DFT results

Sc3As2S [P-3m1], (10-10) surface, 16.3 Å film
functional: r²SCAN
near-Fermi-level density of states (DOS, window half-width ≈ 0.2 eV): 0.529 states/eV per atom

ordered Cd$_{0.5}$Hg$_{0.5}$S$_{0.75}$Se$_{0.25}$ [Pm]
functional: SevenNet-l3i5 (machine-learned potential)
V/N: 27.6 Å3/atom

Al2 N6 Sc3 Y1 [P2/m], Y$_{Sc}^{×}$ (site 2 of 2), 24-atom cell, from the pure elements
functional: BLYP
remark: doubtful: it includes the strain energy of another functional's geometry
ΔE$_{f}$: 1.02 eV

NaCl-type PuAs
functional: rMS-RPBEl
near-Fermi-level density of states (DOS, window half-width ≈ 0.2 eV): 3.628 states/eV per atom
average v$_{F}$: 0.687 10⁵ m/s
spin polarization near the Fermi level: 98.43 %
maximum local spin moment: 4.973 μ_B
measured: ordered moment 0.75 μB (for Pu, at a low temperature, by neutron diffraction, on a single crystal)

Hf5S4Se6 [P-1], Te substituting for S (site 2 of 2), 1 in 8
functional: LDA
remark: doubtful: it includes the strain energy of another functional's geometry
substitutional energy: 1.46 eV

Bi1 N4 Sb1 Zn2 [Pmn2$_{1}$]
functional: MACE-MPA-0+D3(BJ) (machine-learned potential)
V/N: 14.6 Å3/atom

La3 P2 [R$\bar{3}$m]
functional: r²SCAN
near-Fermi-level density of states (DOS, window half-width ≈ 0.4 eV): 0.866 states/eV per atom

Cu3Mo2O9 [P-1], Br substituting for O (site 3 of 9), 1 in 18
functional: HISS
calculated largest gap near E$_{F}$: 2.726 eV
calculated energy of the lowest unoccupied state relative to the highest occupied state: 1.172 eV
total magnetic moment per cell: 5 μ_B
maximum local spin moment: 0.796 μ_B

Al1 C1 N1 Nb1 [P3m1]
functional: HSE06
near-Fermi-level density of states (DOS, window half-width ≈ 0.4 eV): 0.131 states/eV per atom

Fe5 Pd1 Pt4(110) surface [P2/m], 6.9 Å film
functional: r²SCAN
γ$_{surf}$: 2.19 J/m²

Be1 O6 V2 [C2]
functional: r²SCAN
E$_{form}$: -2.56 eV per atom

CdBe2S3 [Cc]
functional: PBEsol
electron effective mass: 0.43 m0

Cd1 Na1 S3 Sb1 [C2/c]
functional: r2SCAN+SOC
calculated largest gap near E$_{F}$: 1.977 eV
calculated energy of the lowest unoccupied state relative to the highest occupied state: 1.977 eV

Cu2 Si2 Yb1(100) surface [I4/mmm], 3.9 Å film
functional: r2SCAN+SOC
WF: 4.02 eV

At1 Ba1 Bi1 Sr1(11$\bar{2}$0) surface [R3m], 7.5 Å film
functional: r²SCAN
electron affinity χ: 2.66 eV

Ba1 Mg1 Pt2 Zn1 [I$\bar{4}$m2], Ir$_{Pt}$, 1 in 10
functional: PBEsol
near-Fermi-level density of states (DOS, window half-width ≈ 0.4 eV): 0.363 states/eV per atom

ordered Mg$_{0.5}$Zn$_{0.5}$S$_{0.75}$Se$_{0.25}$ [Pm], Te$_{S}$ (site 1 of 3), 1 in 12
functional: HSE06
lattice parameter along the a axis: 6.531 Å
unit-cell parameter b: 4.010 Å
unit-cell parameter c: 6.930 Å
average distance from the dopant site to its 4 nearest neighbors: 2.652 Å
relative change in volume per atom: 2.427 %

parkerite-type Rh$_{3}$Bi$_{2}$Se$_{2}$
functional: HISS
near-Fermi-level density of states (DOS, window half-width ≈ 0.4 eV): 0.295 states/eV per atom

orthorhombic PdGe
functional: HSE06
remark: doubtful: it includes the strain energy of another functional's geometry
E$_{form}$: -0.57 eV per atom

Al1 Ca1 Zn1(100) surface [Imm2], 4.5 Å film
functional: BLYP
WF: 2.27 eV

In2Ga2AlN5 [Cm]
functional: HSE06
calculated largest gap near E$_{F}$: 1.942 eV
calculated energy of the lowest unoccupied state relative to the highest occupied state: 1.942 eV

ordered AlP$_{0.25}$As$_{0.75}$ [Amm2], Ge$_{P}$, 1 in 4
functional: r²SCAN
lattice parameter along the a axis: 3.966 Å
unit-cell parameter b: 7.999 Å
unit-cell parameter c: 11.34 Å
average distance from the dopant site to its 4 nearest neighbors: 2.469 Å
relative change in volume per atom: 1.061 %

Ni1 Pt3 Si8 [Pm$\bar{3}$m]
functional: MACE-MPA-0 (machine-learned potential)
compression modulus: 146 GPa

P1 Si1, Al$_{Si}$ in a sheet, 1 in 32
functional: PBEsol
total magnetic moment per cell: 1 μ_B
maximum local spin moment: 0.076 μ_B